{"formula": "hexagonal LaCu2", "sg": "No. 191", "xc": "r²SCAN+D4", "ΔHf [eV atom⁻¹]": -0.16}
{"formula": "filled skutterudite LaOs4Sb12", "xc": "rev-vdW-DF2", "lattice parameter a [Å]": 9.389, "measured": "a = 9.308 Å"}
{"formula": "Ni2TiSn", "sg": "Fm-3m", "xc": "GGA-PBEsol", "ΔHf [eV atom⁻¹]": -0.48, "measured": "formation enthalpy -187 kJ/mol (298 K, direct reaction calorimetry)"}
{"formula": "tetragonal PbTiO3", "sg": "No. 99", "xc": "AM05", "theoretical bandgap energy [eV]": 1.81}
{"formula": "A15 Mo3Si", "sg": "Pm-3n", "xc": "r²SCAN+D3", "ΔHf [eV atom⁻¹]": -0.36, "measured": "formation enthalpy -125.2 kJ/mol, or -0.3244 eV/atom (single crystal, 298 K)"}
{"formula": "ilmenite-type NaBiO3", "xc": "rVV10", "lattice parameter a [Å]": 5.699, "unit-cell edge length c [Å]": 15.830, "measured": "a = 5.567, c = 15.989 Å (diffraction)"}
{"formula": "tetragonal RuIn3", "sg": "No. 136", "xc": "B3LYP", "Debye temperature θD [K]": 286, "measured": "Debye temperature 258 K (single crystal, calorimetric, specific heat)"}
{"formula": "rock-salt NbC", "sg": "No. 225", "xc": "PBE0", "remark": "without LO-TO splitting", "maximum zone-center phonon frequency (no LO-TO splitting) [cm-1]": 549, "measured": "zone-centre TO phonon 17 THz, or 567 cm⁻¹ (zone-centre optical mode, TO and LO not distinguished)"}
{"formula": "orthorhombic Ag2Nb(S2)(P2S6)", "sg": "No. 62", "case": "single point on the r2SCAN geometry", "xc": "HSE06", "theoretical smallest direct gap [eV]": 2.70}
{"formula": "tetragonal Zr2Ag", "sg": "No. 139", "xc": "optB86b-vdW", "ΔHf [eV atom⁻¹]": -0.12}
{"formula": "rutile MnF2", "sg": "No. 136", "xc": "revPBE+D3", "remark": "D3 may have made this false; in its own antiferromagnetic order", "net magnetic moment μ [μ_B/atom]": 0.00}
{"formula": "jalpaite Ag3CuS2", "xc": "HSE06", "lattice parameter a [Å]": 8.937, "unit-cell edge length c [Å]": 11.579, "measured": "a = 8.671, c = 11.757 Å (jalpaite, 298 K)"}
{"formula": "tetragonal TlInTe2", "sg": "I4/mcm", "xc": "optB86b-vdW", "lattice parameter a [Å]": 8.505, "unit-cell edge length c [Å]": 7.230, "measured": "a = 8.478, c = 7.186 Å (diffraction)"}
{"formula": "ZnCo2O4", "sg": "Fd-3m", "xc": "r²SCAN", "cohesive energy (Ec) [eV atom⁻¹]": 4.68}
{"formula": "orthorhombic RbCu2VS4", "sg": "No. 40", "xc": "PBE0", "mean atomic volume [Å3/atom]": 23.8, "measured": "volume 22.71 Å³/atom (293 K, diffraction)"}
{"formula": "cubic HgF2", "sg": "No. 225", "xc": "vdW-DF-cx", "lattice parameter a [Å]": 5.563, "measured": "a = 5.54 Å (fluorite type)"}